Calculated properties

Within r²SCAN, Ca₃Ga₃Ge₂Mn [#189] is found to have a lattice parameter along the a axis of 7.035 Å, a c-axis length of 4.344 Å, a density of 4.724 g/cm³, an average nearest-neighbor distance ⟨dNN⟩ of 2.828 Å and a shortest interatomic distance of 2.734 Å.
Within r²SCAN, substitutional Cl on the Se site (next to 1 Mg and 3 Zn) in ordered Mg₀.₅Zn₀.₅Se [#156] (substituted fraction x = 1/18) is found to have a lattice parameter along the a axis of 4.136 Å, a c-axis length of 6.699 Å, an average distance from the impurity site to the 4 nearest atoms of 2.680 Å and a ΔV/V (per-atom volumes) of 1.422 %.
Nb substituting for V (13-fold site) in V2P [Pnma] (12.5% Nb) was studied in r²SCAN, where its lattice parameter along the a axis equals 6.210 Å, its b lattice parameter equals 3.301 Å, its c-axis length equals 7.561 Å, its average distance from the impurity site to the 13 nearest atoms equals 2.800 Å and its ΔV/V (per-atom volumes) equals 2.977 %.
Within r²SCAN, Ga₆HfTi₅ [#71] is found to have a lattice parameter along the a axis of 3.994 Å, a b lattice parameter of 7.952 Å and a c-axis length of 12.01 Å.
Within r²SCAN, substitutional Nb on the Ge site in GeO₄Sr₂ [#14] (substituted fraction x = 1/4) is found to have a lattice parameter along the a axis of 5.872 Å, a b lattice parameter of 7.234 Å, a c-axis length of 11.21 Å, an average distance from the impurity site to the 4 nearest atoms of 1.940 Å and a ΔV/V (per-atom volumes) of 1.756 %.
Within HSE06, ordered AlP₀.₈As₀.₂ [#8] is found to have a lattice parameter along the a axis of 12.93 Å, a b lattice parameter of 3.901 Å, a c-axis length of 9.553 Å, a density of 2.642 g/cm³, an average nearest-neighbor distance ⟨dNN⟩ of 2.378 Å and a β angle of the conventional unit cell of 119.5 degrees.
Substitutional Y on the La site in Ga₂La [#65] (12.5% Y doping, -2.4% biaxial strain in the (112̄0) plane) was studied in PBEsol, where its lattice parameter along the a axis equals 4.290 Å, its b lattice parameter equals 7.262 Å, its c-axis length equals 4.263 Å, its average distance from the impurity site to the 12 nearest atoms equals 3.216 Å and its ΔV/V (per-atom volumes) equals -0.662 %.
tetragonal O₄V₂Zn was studied in PBEsol, where its lattice parameter along the a axis equals 5.839 Å and its c-axis length equals 8.382 Å. Experimentally, it has a = 5.953, c = 8.374 Å (1.8 K, neutron powder diffraction).
Ta3B2 [P4/mbm] was studied in r²SCAN, where its lattice parameter along the a axis equals 6.182 Å and its c-axis length equals 3.288 Å. As measured, it has a = 6.184 Å (U3Si2 type).
Within r²SCAN, substitutional Tl on the Hg site in ordered Cd₀.₅Hg₀.₅Te [#156] (substituted fraction x = 1/9) is found to have a lattice parameter along the a axis of 4.662 Å, a c-axis length of 7.626 Å, an average distance from the impurity site to the 4 nearest atoms of 3.020 Å and a ΔV/V (per-atom volumes) of 1.372 %.
Within r²SCAN, W substituting for Au in δ-AuSn [P63/mmc] (1 in 16) is found to have a lattice parameter along the a axis of 4.336 Å, a c-axis length of 5.612 Å, an average distance from the impurity site to the 8 nearest atoms of 2.791 Å and a ΔV/V (per-atom volumes) of -0.687 %.
Sb substituting for Si in Y5Si3 [P63/mcm] (1 in 12) was studied in r²SCAN, where its lattice parameter along the a axis equals 8.497 Å, its c-axis length equals 6.393 Å, its average distance from the impurity site to the 11 nearest atoms equals 3.278 Å and its ΔV/V (per-atom volumes) equals 0.949 %.